First-principles data

When monoclinic ordered Sc2Sn0.5Ge0.5S in P2/m is calculated with HSE12, the calculated band gap is 0.0 eV.

We ran optB88-vdW on the neutral C vacancy (VC) (site 4 of 5) in rhombohedral HfNb3WC5 in R3m (supercell size: 40 atoms, reference: pure elements) (remark: doubtful: it includes the strain energy of another functional's geometry) and found that its E_f is -0.4 eV.

When orthorhombic MgTi4N5 in Immm is calculated with r2SCAN, the DOS within ~0.2 eV of EF is 0.314 states/eV per atom.

When orthorhombic Rb2PdF3Br (110) in Amm2 (3.6 Å thick) is calculated with HISS (remark: doubtful: the cells may differ in a second way, such as a distortion that only some of them made, so their differences needn't come from the stated change), the electron affinity is 1.9 eV.

We ran HSE06 on the neutral Sn vacancy (VSn) in orthorhombic Ca2SnS4 in Ama2 (28 atoms/cell) and found that its average outward breathing displacement of the defect's nearest neighbours is -0.544 Å and its displacement d_max of the most displaced host atom is 2.706 Å.

When Hf3ZrN4 in P63/mmc is calculated with OFR2, the DOS within ~0.4 eV of EF is 0.252 states/eV per atom.

When As replacing Se (AsSe) (site 1 of 3) in monoclinic Hg4Zn2Se3Te3 in Pm (1 out of 6) is calculated with r2SCAN+D4, the energy of substitution is 1.2 eV.

When rhombohedral Rh2NiAl4 (0001) in R-3m (20.0 Å thick) is calculated with HISS, the calculated band gap is 0.0 eV.

When the (11-20) surface of PbSnO3 in R-3 (10.9 Å film) is calculated with HSE12s+SOC, the calculated band gap is 4.0 eV. In the lab, bulk PbSnO3 (Fd-3m) shows a band gap of 2.8 eV (powder, UV-vis diffuse reflectance).

We ran MACE-MPA-0 (machine-learned potential) on monoclinic Rh6CoPt2 in C2/m and found that its G_Hill is 128.5 GPa, its VRH Young's modulus is 332.0 GPa, its Poisson's ratio (Hill) is 0.292, its longitudinal acoustic velocity (polycrystalline average) is 5.622 km/s, its transverse elastic wave velocity in the polycrystal is 3.047 km/s and its elastic Debye temperature θD is 417.8 K.

When the neutral Ga vacancy (VGa) (site 2 of 2) in trigonal Zr8Ga4CN3 in P-3m1 (supercell size: 48 atoms, reference: pure elements) is calculated with PET-OMat-S (machine-learned potential), the E_f is 2.2 eV.

When a neutral native Rb interstitial (Rb_i) in orthorhombic Rb2CdSn in Cmcm (32 atoms/cell) is calculated with EV93 (remark: doubtful: the moment doesn't fit the electron count, so bands are partly filled on this k-mesh), the net spin magnetic moment per cell is 0.754 μ_B and the maximum atom-resolved spin moment is 0.011 μ_B.